Simulation summary

crystal  space group  case  functional  remark  result  observed
2H delafossite silver aluminium oxide  -  under uniaxial strain of +3% in the [0001] direction, other dimensions fixed  DFT-LDA  -  computed smallest direct gap 2.171 eV  -
Hf3TaN4  Pmm2  +2.25% uniaxial strain along [100]  r2SCAN meta-GGA  -  density of states within about 0.2 eV of the Fermi level 0.304 states/eV per atom; energy relative to the unstrained cell 8.851 meV/atom; uniaxial stress, positive in tension 10.84 GPa  -
Pb$_4$SnS$_4$Se  R$\bar{3}$m, rhombohedral  -  HSE06 hybrid DFT  -  energy of formation -0.53 eV per atom  -
Cs$_5$AgCl$_4$  I4/mmm, tetragonal  -1.6% [001] uniaxial strain  r2SCAN meta-GGA  without LO-TO splitting  top optical phonon 144 cm⁻¹  -
MgGa$_4$As$_4$Se  R3m, rhombohedral  -  TPSS  -  hole mass (harmonic mean over directions) 0.109 m_e  -
Mg$_5$SeTe$_4$  I$\bar{4}$m2, tetragonal  (001)-plane biaxial strain: -3%  HSEsol  -  computed band gap 2.88 eV  -
ZrNbAlC  P6$_3$mc, hexagonal  -  DFT (PBEsol)  -  volume 15.5 Å³ per atom  -
CuGa$_3$P$_2$S$_2$  P$\bar{4}$m2, tetragonal  -  DFT (PBEsol)  doubtful  mean electronic relative permittivity 10.01; mean lattice thermal conductivity at 300 K 18.03 W/(m K); lattice thermal conductivity across the c axis at 300 K 20.20 W/(m K); lattice thermal conductivity along the c axis at 300 K 13.70 W/(m K); mean lattice thermal conductivity at 300 K with a single isotope of each element 18.37 W/(m K); long-wavelength refractive index (mean over directions) 3.164  -
FeCoNiZnN  Pmmm, orthorhombic  -  HSE06 hybrid DFT  -  volume 10.9 Å³ per atom  -
InAl$_4$P$_5$  I$\bar{4}$, tetragonal  -  DFT-LDA  -  energy of formation -0.53 eV per atom  -
chalcopyrite magnesium silicon nitride  -  +1.5% [110] uniaxial strain  PET-OMat-S (machine-learned potential)  -  mean lattice thermal conductivity at 300 K 47.31 W/(m K); lattice thermal conductivity across the c axis at 300 K 49.89 W/(m K); lattice thermal conductivity along the c axis at 300 K 42.14 W/(m K); mean lattice thermal conductivity at 300 K with a single isotope of each element 49.83 W/(m K)  unstrained MgSiN2 (Pna21): thermal conductivity 23 W/(m K) (ceramic, 300 K), thermal conductivity 23 W/(m K) (polycrystal, 300 K)
BaMg$_2$AsBi  P3m1, trigonal  -  DFT (PBEsol)  -  energy of formation -0.77 eV per atom  -
BeCN$_2$  I$\bar{4}$m2, tetragonal  -  mTASK  -  mean electron mass 0.65 electron masses  -
AgAuCuSbSe$_4$  P222, orthorhombic  -  PET-MAD-S 1.6 (machine-learned potential)  -  energy of formation 0.07 eV per atom  -
HfZrPb  P4/nmm, tetragonal  -  HSEsol  -  density of states within about 0.2 eV of the Fermi level 0.568 states/eV per atom  -
Ti$_3$Ni$_3$GeSi$_2$  P$\bar{6}$2m, hexagonal  -  DFT (PBEsol)  -  energy of formation -0.82 eV per atom  -